Simulation summary

Formula & Space group & Case & Functional & Theoretical band gap [eV] & expt. \\
\hline
molybdenum tungsten oxide Mo3WO12 & Cm & - & HLE17 & 1.75 & - \\
AgAl intermetallic & P63/m & - & hybrid DFT (HSE06) & 0.00 & - \\
RhNi4Cu4 intermetallic & I4/mmm & - & WC & 0.00 & - \\
Ag2GeS3 & Imm2 & (010) surface, 11.6 Å film & hybrid DFT (HSE06) & 1.19 & bulk Ag2GeS3 (Cmc21): band gap 1.98 eV (optical absorption edge) \\
TiAuAl & P63/mmc & (11-20) surface, 4.4 Å film & HSE12s & 0.00 & - \\
yttrium scandium indium nitride YScIn2N4 & P4mm & (110) surface plane, 4.7 Å film & DFT (r2SCAN) & 0.89 & - \\
Ni2As & Fm-3m & (111) surface, 6.2 Å film & BLYP & 0.00 & - \\
Hf4GaGeC2 & P-6m2 & (11-20) surface plane, 8.2 Å film & hybrid DFT (HSE06) & 0.00 & - \\